Computed values

DFT (r2SCAN) predicts that beta-ZrSi (-3% uniaxial deformation along [001]) has a lattice constant a of 3.831 Å, a lattice constant b of 9.974 Å, a lattice constant c of 3.643 Å, a density of 5.693 g/cm³, a mean distance to the nearest neighbour of 2.566 Å and a shortest distance from Si to its first shell of neighbours of 2.408 Å. In experiments on ZrSi (Cmcm), a = 3.752, b = 9.9, c = 3.749 Å (powder, Debye-Scherrer X-ray diffraction, on the paper's own axes). In experiments on unstrained ZrSi (B27 orthorhombic, Pnma), the density is 5.56 g/cm³. hybrid DFT (HSE06) predicts that InGaAl5As7 (R3m) (on the lattice of InGaAl5P7) has a bulk modulus of 112 GPa. DFT-PBEsol predicts that In2CN2O2 (#194) has a shear modulus (Hill average) of 19.47 GPa, a Young's modulus (Hill average) of 55.83 GPa, an elastic constant C11 of 166.6 GPa, an elastic constant C12 of 134.0 GPa and an elastic constant C13 of 111.6 GPa. DFT (r2SCAN) gives NaBa2PtO6 (#123) a density of 6.861 g/cm³, a mean distance to the nearest neighbour of 2.169 Å, a lattice constant a of 4.152 Å, a lattice constant c of 8.266 Å and a mean distance from the Na site to its 4 nearest neighbours of 2.076 Å. DFT-PBEsol predicts that Y2CoNi4Ge3 (#115) (remark: doubtful) has a net magnetic moment of 0.2 μB/atom. DFT (LDA) gives Hg4Se3S (#9) (remark: doubtful) a hole mass (harmonic mean over directions) of 0.715 m_e. CHGNet 0.3.0 (machine-learned potential) gives Chevrel-phase Mo3S4 (-2.25% uniaxial deformation along [1-100]) a volume of 20 Å³/atom. In experiments on unstrained Mo3S4 (R-3), the volume is 18.99 Å³/atom (diffraction). PBEsol+SOC gives CoPtCuAl3 (#25) a density of states within about 0.2 eV of the Fermi level of 0.872 states/eV per atom, a largest spin moment on one atom of 1.356 μB and a largest orbital moment on one atom, in size of 0.197 μB. DFT (r2SCAN) gives Mn5In (#65) (-1% uniaxial deformation along [010]) (remark: doubtful: it relaxed to a cell whose proportions differ from the given one's by over 8%) a density of states within about 0.2 eV of the Fermi level of 0.512 states/eV per atom, a spin polarisation near the Fermi level of -22.30 %, a largest spin moment on one atom of 4.108 μB, an energy relative to the unstrained cell of 0.202 meV/atom and a uniaxial stress, positive in tension of -0.464 GPa. TASK predicts that TiCo2 (I41/amd) (remark: doubtful) has a density of states within about 0.4 eV of the Fermi level of 0.736 states/eV per atom, a spin polarisation near the Fermi level of -66.85 % and a largest spin moment on one atom of 1.105 μB. DFT (r2SCAN) predicts that Ti2W7 (#164) has a formation energy of -0.1 eV/atom. DFT (r2SCAN) predicts that YTi2Al4 (#139) has a formation energy of -0.5 eV/atom. SCAN+rVV10 gives C6H4N2O4 (#14) (under 4.5 GPa) a calculated smallest direct gap of 2.291 eV. DFT (r2SCAN) predicts that Si5S6 (#12) (uniaxially strained by +1.6% along [100], zero transverse strain) has a mean distance to the nearest neighbour of 2.339 Å, a shortest distance from Si to its first shell of neighbours of 2.325 Å and a longest distance from Si to its first shell of neighbours of 2.824 Å. DFT-PBEsol gives HfTiMo2O10 (#2) (uniaxially strained by +2.4% along [001], zero transverse strain) an energy relative to the unstrained cell of 6.531 meV/atom and a uniaxial stress, positive in tension of 5.420 GPa. DFT (r2SCAN) predicts that Pb2Mg6Se4Te3S (#42) (biaxially strained by -3% in the (001) plane) has a hole mass (harmonic mean over directions) of 0.711 m_e, an energy relative to the unstrained cell of 6.385 meV/atom and a mean in-plane stress, positive in tension of -1.122 GPa. rVV10 gives Hf2ScN (#194) a density of states within about 0.2 eV of the Fermi level of 1.042 states/eV per atom. DFT-PBEsol predicts that Pb2ZrSnO6 (#25) (biaxially strained by -1% in the (001) plane) has a volume of 14 Å³/atom. PET-OMat-S (machine-learned potential) predicts that Ta3Co4Ag (#156) (remark: without LO-TO splitting) has a highest zone-center phonon frequency of 245 cm-1. hybrid DFT (HSE06) gives AgLiCdSiSe4 (#82) a volume of 25 Å³/atom. DFT (r2SCAN) gives Hg3Ga2O6 (R-3c) (on the lattice of Sr3Ga2O6) a mean electron effective mass of 0.82 m_e. AM05 gives CrPSiO (Pmc21) (spins up-down-up-down) a net magnetic moment of 0.0 μB/atom. DFT (r2SCAN) gives ThCu2P2 (#164) a formation energy of -0.9 eV/atom. r²SCAN+D3(BJ) gives C7H10O5 (#4) (under 6 GPa) a longest distance from O to its first shell of neighbours of 1.471 Å and a change in volume of -19.07 %.